DFT results

rVV10 predicts that Cd₂Zn₃Te₅ (cadmium zinc telluride) [I4̄m2] (shear strain of +3.6% between the [100] and [001] directions) has a strain-induced change in total energy of 2.914 meV atom⁻¹ and a τ_shear of 0.797 GPa.
DFT-PBEsol predicts that B2 ScRu [Pm-3m] has a ν_VRH of 0.335, an isotropic aggregate VP of 5.534 km s⁻¹, a vt (polycrystal) of 2.759 km s⁻¹ and a θD from the mean sound velocity of 366.9 K.
PET-OMat-S (machine-learned potential) predicts that the V-Ru compound VRu [P4/mmm] has an atomic volume of 13.6 Å³ per atom. Experiment gives VRu (P4/mmm) a volume of 13.55 Å³/atom (diffraction).
DFT-r2SCAN predicts that Sc₃HfGa₂C₂ (scandium hafnium gallium carbide) [P3m1] has a formation energy per atom of -0.73 eV per atom.
DFT (LDA) predicts that S [P3₂21] (remark: doubtful: it relaxed to a cell whose proportions differ from the given one's by over 8%) has a calculated energy band gap of 1.49 eV. As measured, S (Fddd) has a band gap of 2.6 eV (300 K).
DFT-r2SCAN gives TeO₃ [R3̄c] ((0001) in-plane biaxial strain of -3%) (remark: doubtful: two programs disagree under PBEsol) an isotropic average of the lattice thermal conductivity tensor at 300 K of 69.00 W/(m K), a κL (⊥ c, 300 K) of 57.79 W/(m K), a lattice thermal conductivity κL along c at 300 K of 91.43 W/(m K) and an isotropic average of the lattice thermal conductivity tensor at 300 K in the absence of isotopic disorder of 71.97 W/(m K).
DFT-HSE06 gives the La-Y-Ag compound LaY₄Ag [P4/mmm] a C33 of 52.58 GPa, a C44 of 28.38 GPa, a ν_VRH of 0.275, an isotropic aggregate VP of 3.543 km s⁻¹, a vt (polycrystal) of 1.974 km s⁻¹ and a θD from the mean sound velocity of 206.8 K.
AM05 predicts that Sr₂TiSnO₆ (strontium titanium tin oxide) [C2/m] has a mean electronic dielectric constant ε∞ of 4.925 and a directionally averaged long-wavelength refractive index of 2.219.
sX-LDA predicts that LaCuSeTe [R3̄m] has a calculated energy band gap of 1.37 eV.
DFT-PBEsol predicts that the Nb-Co compound NbCo₂ [Fd3̄m] has an a-axis lattice constant of 6.646 Å, a volumetric mass density of 9.540 g cm⁻³, a mean NN distance of 2.485 Å and an average distance d_avg from Co to the 6 nearest atoms of 2.350 Å. Experimentally, NbCo2 (Fd-3m) has a = 6.774 Å (diffraction).
DFT-HSE06 gives Cd₂SiS₄ [I4̄2m] (+3% strain along the [100] axis, no transverse cell relaxation) a calculated energy band gap of 3.04 eV.
DFT-PBEsol predicts that Cu2In [Cmcm] (at 4 GPa) (remark: without LO-TO splitting) has a highest-frequency Γ mode without LO–TO splitting of 230 cm-1.
DFT-r2SCAN gives L10 PtMn an a-axis lattice constant of 2.840 Å, a unit-cell edge length c of 3.661 Å, a volumetric mass density of 14.06 g cm⁻³, a mean NN distance of 2.718 Å, a minimum first-shell distance around Pt of 2.718 Å and a maximum first-shell Pt–neighbour separation r_max of 2.840 Å. In the lab, it shows a = 2.827, c = 3.669 Å (diffraction).
HSE06+BSE gives GeO₂ [I4̄2d] an exciton binding energy (lowest direct state) of 1.065 eV, an E_opt (first bright exciton) of 4.853 eV and an index of refraction at 589 nm (excitons included) of 1.737. Measurements on GeO2 (amorphous) find a refractive index of 1.62.
AM05 predicts that Hf₄CN₃ [Cmmm] has an atomic volume of 11.5 Å³ per atom.
PBEsol+DMFT predicts that MoP [P-6m2] (+4.5% shear strain between [0001] and [11-20]) has a maximum dynamically screened moment of a d shell in the paramagnetic state of 0.043 Bohr magnetons, a maximum equal-time d-shell moment of 1.716 Bohr magnetons and a quasiparticle mass enhancement of 1.092.
DFT-r2SCAN gives Lu2In3Ga3N8 [P3m1] (remark: without LO-TO splitting) a highest-frequency Γ mode without LO–TO splitting of 705 cm-1.
vdW-DF2 predicts that the Pd-Cu-Sn compound PdCuSn₂ [Fm3̄m] has an atomic volume of 21.9 Å³ per atom.
SevenNet-l3i5 (machine-learned potential) gives TlInZnSiTe₄ [I222] (+1% axial strain in the [100] direction) an atomic volume of 32.4 Å³ per atom.
TASK predicts that Sc₂In₂YN₅ (scandium indium yttrium nitride) [R3m] has an electron effective mass of 0.60 m₀.
DFT-HSE06 gives Ag₂ZnSiS₃Se [Cm] (remark: without LO-TO splitting) a highest-frequency Γ mode without LO–TO splitting of 508 cm-1.
rev-vdW-DF2 predicts that WAlS₄ (tungsten aluminum sulfide) [Cmmm] has a mean density of states in a window of roughly ±0.4 eV centred on EF of 0.550 states/eV per atom.
WC predicts that Pb₃GeSn₂ [P3m1] has a mean density of states in a window of roughly ±0.2 eV centred on EF of 0.211 states/eV per atom.
DFT-PBEsol predicts that Sc2GaN3 [Immm] has an atomic volume of 10.7 Å³ per atom.
DFT-r2SCAN gives Ca₂RuN₂ (calcium ruthenium nitride) [I4/mmm] a 300 K lattice-scattering resistivity in the basal plane of 30.14 micro-ohm cm, a c-axis electron-phonon resistivity at 300 K of 35.29 micro-ohm cm, a dimensionless electron–phonon coupling λel-ph of 0.250 and an electron mean free path at 300 K of 9.713 nm.
AM05 predicts that rutile-type TaO₂ has a mean density of states in a window of roughly ±0.2 eV centred on EF of 0.398 states/eV per atom.
DFT-PBEsol gives GeSi₃O₈ [P2/m] an atomic volume of 8.2 Å³ per atom.
PBE0 gives GaAl₂N₃ (gallium aluminum nitride) [I4̄m2] (-4.5% axial strain in the [001] direction) a calculated energy band gap of 5.12 eV. When GaAl2N3 (alloy, P63mc) is measured, the band gap is 4.87 eV (film, optical transmittance and reflectance).
DFT-HSE06 gives CsZnP (cesium zinc phosphide) [P6₃/mmc] a calculated direct band gap of 1.444 eV.
DFT-PBEsol predicts that wurtzite AlN [P63mc] (-2.4% biaxial strain in the (10-10) plane) has a lowest Γ-point phonon frequency excluding acoustic modes (imaginary reported as negative) of 234.1 cm-1, an isotropic average of the lattice thermal conductivity tensor at 300 K of 352.9 W/(m K), a κL (⊥ c, 300 K) of 358.3 W/(m K), a lattice thermal conductivity κL along c at 300 K of 341.9 W/(m K) and an isotropic average of the lattice thermal conductivity tensor at 300 K in the absence of isotopic disorder of 353.3 W/(m K). In experiments on unstrained AlN (2H, P63mc), the thermal conductivity is 2.85 W/(cm K). In experiments on unstrained AlN (P63mc), the thermal conductivity is 285 W/(m K) (295 K) and the thermal conductivity is 285 W/(m K) (300 K).
r²SCAN+SOC predicts that MgPtPdSi (magnesium platinum palladium silicide) [F4̄3m] has a formation energy per atom of -0.62 eV per atom.
DFT (LDA) gives V₃S₅Se [P3m1] (remark: doubtful: it includes the strain energy of another functional's geometry) a formation energy per atom of -0.98 eV per atom.